Simulation summary

| formula | symmetry | case | functional | result | expt. |
|---|---|---|---|---|---|
| cubic double perovskite Ba2YbTaO6 | - | - | r²SCAN0 | theoretical direct band gap 6.18 eV | - |
| tetragonal iron selenide | - | - | r2SCAN | compressional wave velocity vp 2.74 km s⁻¹; speed of sound (shear) 1.66 km s⁻¹; θD 171 K | Debye temperature 210 K (calorimetric, specific heat) |
| monoclinic TaNi3 | - | - | RPBE | length of lattice vector a 4.580 Å; b-axis length 5.166 Å; lattice parameter c 8.718 Å; β 100.82 ° | a = 4.532, b = 5.125, c = 8.632 Å (quoted cell, on the paper's own axes) |
| cubic potassium zinc fluoride | - | - | B3LYP | formation energy per atom -2.81 eV per atom | - |
| LaAu | Pnma, #62 | - | MACE-MPA-0 (a learned potential that was trained on PBE), at its own relaxed structure and not DFT's | formation energy per atom -0.82 eV per atom | - |
| delafossite cuprous chromite | - | - | PBE+U | formation energy per atom -1.74 eV per atom | formation enthalpy -670.8 kJ/mol (delafossite 3R, powder, 298 K, third-law analysis of literature emf data with measured heat capacity) |
| K2Mg(CO3)2 | R-3m | - | LAK | C33 74.5 GPa; C44 11.1 GPa; C66 65.5 GPa | - |
| HoRh | Pm-3m, #221 | - | PBE | length of lattice vector a 3.409 Å | a = 3.377 Å (CsCl type, 298 K) |
| ZrO2 | P42/nmc | - | r²SCAN+D3 | static εr 49.1 | static permittivity 26 (tetragonal, ceramic, 298 K, at 100 kHz) |
| YNiAl | P-62m, #189 | r²SCAN-relaxed geometry | RPA | formation energy per atom -0.62 eV per atom | - |
| silver molybdate | Fd-3m, #227 | crystal structure from r2SCAN with D4 dispersion | r2SCAN | electronic contribution to the dielectric constant 4.88 | - |
| tetragonal potassium bifluoride | - | - | revTPSS | volume per atom 14.1 Å³/atom | volume 13.68 Å³/atom (diffraction) |
| BaSnS2 | P2_1/c, #14 | - | PBEsol | formation energy per atom -1.34 eV per atom | - |
| Bi2I4O13 | P2_12_12_1, #19 | - | r2SCAN | volume per atom 15.9 Å³/atom | volume 15.62 Å³/atom (163 K, diffraction) |
| UAl3 | Pm-3m | - | r²SCAN0 | volume per atom 19.7 Å³/atom | volume 19.23 Å³/atom (diffraction) |
| silver | - | - | PBE+D3 | volume per atom 16.9 Å³/atom | volume 16.87 Å³/atom (diffraction) |
| Eu3In2P4 | Pnnm, #58 | - | BLYP | theoretical band gap Eg 0.00 eV | band gap 0.5 eV (approximate, from ln rho = Eg/2kT fit over 130-300 K, resistivity vs temperature) |
| divanadium carbide | Pbcn, #60 | - | OFR2 | volume per atom 10.7 Å³/atom | volume 10.99 Å³/atom (diffraction) |
| wurtzite cadmium sulfide | P6_3mc, #186 | - | vdW-DF3-opt2 | bulk modulus 58 GPa | bulk modulus 61.4 GPa (hexagonal, single crystal, 293 K, Reuss value from single-crystal elastic constants) |
| CASN | Cc, #9 | - | HSE06 | theoretical band gap Eg 4.74 eV | CaAlSiN3 (orthorhombic, Cmc21): band gap 4.91 eV |
| monoclinic thallium gallium diselenide | - | - | PBEsol | formation energy per atom -0.53 eV per atom | - |
| Bi2Mo3O12 | P21/c | - | SCAN | volume per atom 14.0 Å³/atom | volume 13.99 Å³/atom (diffraction) |
| CdP4 | P21/c | - | HSE06 | theoretical direct band gap 1.22 eV | band gap 1.15 eV (monoclinic, polycrystal, thermal gap from electrical measurements, resistivity and Hall constant) |
| B2 HfRu | - | - | RPBE | volume per atom 17.5 Å³/atom | volume 16.90 Å³/atom (diffraction) |